crystal, symmetry, case, method, remark, result, observed
NbCrSe5, P21/m, -, rev-vdW-DF2, -, lattice constant a 9.150 Å; lattice constant b 3.512 Å; lattice constant c 10.32 Å; density 5.997 g/cm³; mean distance to the nearest neighbour 2.492 Å; β of the conventional cell 115.7 °, -
cubic perovskite TlNiF3, "Pm-3m, no. 221", "(110) biaxial strain, ε = +1%", Hartree-Fock, -, calculated band gap 11.3 eV, -
NaCrSe2, "P-3m1, no. 164", pressure: 4.5 GPa, PBEsol, -, calculated band gap 0.8 eV, -
C20H14MnS10, "P-1, no. 2", -, rVV10, -, calculated band gap 0.0 eV, -
AgSnCl3, "P1, no. 1", -, WC, -, hole mass (harmonic mean over directions) 1.246 m_e, -
UCu2Si2, P4/nmm, -, PET-OMat-S (machine-learned potential), -, shear modulus (Hill average) 53.63 GPa; Young's modulus (Hill average) 140.1 GPa; elastic constant C11 180.9 GPa; elastic constant C12 81.06 GPa; elastic constant C13 97.45 GPa; elastic constant C33 168.8 GPa, -
Ti2GaC, "R3m, no. 160", -1% uniaxial strain parallel to [1-100], PBEsol, -, "density of states within about 0.2 eV of the Fermi level 0.326 states/eV per atom; mean Fermi velocity 4.332 10⁵ m/s; energy relative to the unstrained cell 1.257 meV/atom; uniaxial stress, positive in tension -2.999 GPa", -
zincblende magnesium telluride, -, -, PBEsol, without LO-TO splitting, highest zone-center phonon frequency 238 cm-1, "MgTe (phase not stated): zone-centre TO phonon 235 cm⁻¹ (300 K, Raman spectroscopy)"
ordered Ti0.5Zr0.5O2, "C2/m, no. 12", -3% uniaxial strain parallel to [001], PBEsol, -, "median energy of the optical transitions 6.652 eV; energy relative to the unstrained cell 6.471 meV/atom; uniaxial stress, positive in tension -4.896 GPa", -
orthorhombic cesium lead tribromide, -, -, r²SCAN, -, lattice constant a 9.848 Å; lattice constant b 4.611 Å; lattice constant c 16.94 Å; density 5.006 g/cm³; mean distance to the nearest neighbour 3.117 Å; shortest distance from Pb to its first shell of neighbours 2.867 Å, "a = 5.874 Å (perovskite, on the paper's own axes), density 4.86 g/cm³ (orthorhombic)"
CeAu2P2, "I4/mmm, no. 139", -, PBEsol, -, volume 18 Å³/atom, -
La2AgSb2O, "C2/m, no. 12", -, BLYP, -, density of states within about 0.4 eV of the Fermi level 0.175 states/eV per atom, -
barium ozonide (BaO6), "C2/c, no. 15", -, PBEsol, doubtful, lattice constant c 8.413 Å, -
Ti3SSe2Te3, P3m1, on the lattice of Hf3SSe2Te3, r²SCAN+rVV10, -, mean distance to the nearest neighbour 2.667 Å; mean distance from the Ti site to its first shell of neighbours 2.656 Å, -
Al2Ti2O7, "C2/c, no. 15", -, HSE06+BSE, -, binding energy of the lowest direct exciton 1.802 eV; energy of the lowest bright exciton 3.683 eV; refractive index at 589 nm with excitons 1.988, -
Ti6Tl2O, "Fm-3m, no. 225", -, HSE06, -, calculated band gap 0.2 eV, -
Zr3B2, "P4/mbm, no. 127", -, PBEsol, without LO-TO splitting, highest zone-center phonon frequency 691 cm-1, -
FeNi5, "P-62m, no. 189", in the unit cell of PdNi5, PBEsol, -, calculated band gap 0.0 eV, -
Zn2SSe, Cm, -, Stillinger-Weber (force field), -, energy relative to the Pm order -0.692 meV/atom, -
ordered PbS0.75Te0.25, "Amm2, no. 38", -, SCAN, doubtful: it includes the strain energy of another functional's geometry, formation energy -0.5 eV/atom, -
carbon disulphide (CS2), "Cmce, no. 64", pressure: 1 GPa, HSE06+D3, -, calculated smallest direct gap 3.862 eV, -
AgCuCoSn, "Pmmm, no. 47", -, HSE06, doubtful: it includes the strain energy of another functional's geometry, formation energy 0.3 eV/atom, -
lanthanum lutetium oxide (LaLuO3), "R-3c, no. 167", -, r²SCAN, -, formation energy -3.8 eV/atom, -
SiO2, Ama2, at 8 GPa, non-SCC DFTB (tight binding), -, volume 11 Å³/atom, SiO2 (P3121) at ambient pressure: volume 12.56 Å³/atom (diffraction)